Calculated properties

YNiZnSi2 (I-4m2) / r²SCAN / CIELAB lightness L*: 73 / CIELAB a*: 5 / b*: -2 / CIE 1976 a,b chroma: 5
Zn2(TeO3)Br2 (Pccn) / r2SCAN+rVV10 / cell volume per atom: 20 A^3/atom [lab value: volume = 20.48 Å³/atom (293 K, diffraction)]
uranium rhodium germanium (URhGe) (Pnma) / r²SCAN / max. atomic-sphere spin moment m_s: 2.09 μB / energy change from the most favourable altermagnetic order to the most favourable competing order: -62 meV per magnetic atom [lab value: ordered moment = 0.4 μB (orthorhombic TiNiSi type, for U)]
RuRh2Ga3 (P4/mmm) / r²SCAN / cell volume per atom: 13 A^3/atom
Sr3Zn2In4 (C2/m) / r²SCAN / main component V_zz of the EFG tensor at Zn: 4.44 ×10²¹ V/m² / Zn quadrupolar asymmetry parameter η_Q: 0.27 / Zn quadrupolar coupling constant C_Q (absolute value): 13.1 MHz / highest Zn NQR frequency: 3.87 MHz
KBa3RuO6 (R-3c) / r²SCAN / separation of the two highest valence bands in the VBM spin channel: 0.00 eV
SrCaTi2Ge2O10 (P2_1) / r²SCAN / cell volume per atom: 12 A^3/atom
Zr4RhBi2 (I4/mcm) / r²SCAN / formation energy per atom: -0.6 eV atom⁻¹